{"compound": "RbNbO3", "space_group": "P4mm", "method": "PET-MAD-S 1.6 (machine-learned potential)", "V/N [Å³ per atom]": 16.3, "observed": "RbNbO3 (P-1): volume = 17.27 Å³/atom (diffraction)"}